DFT results

At the EAM (force field) level, orthorhombic Al₂CuNi₃ [Cmmm] (remark: doubtful: it relaxed to a cell whose proportions differ from the given one's by over 8%) shows a V/N of 13.0 Å³/atom.
At the PBEsol level, orthorhombic Cs₃H₂F [Immm] shows a V/N of 28.8 Å³/atom.
At the r2SCAN level, AlB2 [P6/mmm] shows a V/N of 8.4 Å³/atom.
According to PBEsol, orthorhombic CuInAl [Ima2] has a V/N of 16.9 Å³/atom.
According to MACE-MPA-0 (machine-learned potential), orthorhombic Pt₃TiHf [Cmcm] has a V/N of 17.0 Å³/atom.
At the r2SCAN level, Pt4SnGe3Se4 [P1] shows a V/N of 19.2 Å³/atom.
According to MACE-MPA-0 (machine-learned potential), monoclinic AlGa₂ScO₆ [C2/c] has a V/N of 11.1 Å³/atom.
At the PET-OMAD-S+D3(BJ) (machine-learned potential) level, monoclinic ordered In₀.₂₅Al₀.₇₅Te₀.₅S₀.₅ [Cm] shows a V/N of 24.8 Å³/atom.
According to r2SCAN, tetragonal RhMgSr₂O₆ [I4/m] (remark: not the ground state) has a V/N of 12.2 Å³/atom.
At the r2SCAN level, MnPt4Co4 [I4/mmm] shows a V/N of 13.4 Å³/atom.
According to PBEsol, tetragonal SnZrSiGeO₈ [I4̄m2] has a V/N of 11.3 Å³/atom.
At the r2SCAN level, monoclinic ordered Y₃Mg₀.₅Zn₁.₅Ga [Cm] shows a V/N of 23.3 Å³/atom.
According to PBEsol, LiCrCoIO6 [R3] has a V/N of 10.0 Å³/atom.
According to r2SCAN, cubic Pd₂ZrMg [Fm3̄m] has a V/N of 17.3 Å³/atom.
According to HSE06, MgTe [Cmc21] has a V/N of 33.7 Å³/atom. Experiment gives MgTe (P63mc) a volume of 33.00 Å³/atom (diffraction).
According to r2SCAN, TaAu2 [Cmmm] has a V/N of 17.1 Å³/atom.
According to r2SCAN, cubic ScCaRaSbO₆ [F4̄3m] has a V/N of 13.6 Å³/atom.
At the PET-OMat-S (machine-learned potential) level, monoclinic Ga₂In₃AlTe₆ [Cm] shows a V/N of 28.7 Å³/atom.
At the HSE06 level, monoclinic V₃Ca₂O₈ [C2/m] shows a V/N of 12.0 Å³/atom.
According to MACE-MPA-0 (machine-learned potential), BaAgZn2 [R-3m] has a V/N of 26.7 Å³/atom.
At the r2SCAN level, orthorhombic CsI₂Br [Pnma] shows a V/N of 45.5 Å³/atom.
According to r2SCAN, trigonal In₃Pd₂ [P3̄m1] has a V/N of 20.0 Å³/atom.
At the r2SCAN level, KGaPo2 [I4/mcm] shows a V/N of 35.1 Å³/atom.
At the WC level, HgMg3Te4 [Pmm2] shows a V/N of 34.4 Å³/atom.